Simulation summary

At the revPBE+D3(BJ) level, Al3AsSb2 (space group P3m1) shows a calculated band gap Eg of 0.40 eV.
According to DFT-LDA, CuAgAl2Se4 (space group Pc) (superlattice, 2/2 stacking) has a harmonic mean of the directional hole effective masses of 0.324 m0.
At the DFT (PBE) level, Al2SbAs (space group P-4m2) (superlattice, 1/1 stacking) shows a formation energy of -0.30 eV/atom.
At the DFT (PBE) level, CdNiO2 (space group P3m1) shows a magnetic moment per atom of 0.50 μB per atom.
At the DFT (r2SCAN) level, NaLiTaNbO6 (space group R3) (superlattice, 1/1 stacking) (remark: doubtful: it includes the strain energy of another functional's geometry) shows a formation energy of -2.80 eV/atom.
When WMoSe2S2 (alloy, P63/mmc) is measured, the optical gap is 1.74 eV (nanostructure, UV-Vis absorbance). At the DFT-LDA level, WMoSe2S2 (space group P3m1) (4 + 4 superlattice) shows a calculated band gap Eg of 0.58 eV.
At the GFN1-xTB (tight binding) level, WMoS4 (space group P-6m2) (remark: doubtful: it relaxed to a cell whose proportions differ from the given one's by over 8%) shows a harmonic mean of the directional hole effective masses of 0.726 m0.
According to PET-OMAD-S (machine-learned potential), Au2CuPdIn3Sn (space group Pmm2) (superlattice, 1/1 stacking) has a formation energy of -0.22 eV/atom.
When HfSiO4 (I41/amd) is measured, the volume is 10.73 Å³/atom (diffraction). At the SevenNet-0 (machine-learned potential) level, HfSiO4 (space group Cmmm) shows a volume per atom of 10.3 Å³/atom.
According to HSE06@PBE, a sheet of InGaS2 (two layers, turned 180°, S over S) (remark: doubtful) has an electron affinity χ of 4.56 eV.
According to PBE+D2, a two-dimensional structure of BN (bilayer, 180° twist, N above a hollow site) has a bilayer binding energy of 0.396 J/m2.
At the Stillinger-Weber (force field) level, Cd3HgSeSTe2 (space group P3m1) (superlattice, 1/1 stacking) shows a volume per atom of 29.9 Å³/atom.
According to WC, siderite (FeCO3) (space group R-3c) has a magnetic moment per atom of 0.80 μB per atom.
According to r²SCAN+D3(BJ), a two-dimensional structure of In2SeS (bilayer, parallel stacking, S above a hollow site) (remark: doubtful) has an electron affinity χ of 4.35 eV.
According to HSEsol, a two-dimensional structure of BiSbSe2Te (remark: doubtful) has an ionization energy of 6.00 eV.
According to DFT (PBE), defect chalcopyrite HgGa2S4 (space group I-4) (remark: doubtful: it includes the strain energy of another functional's geometry) has a formation energy of -0.54 eV/atom.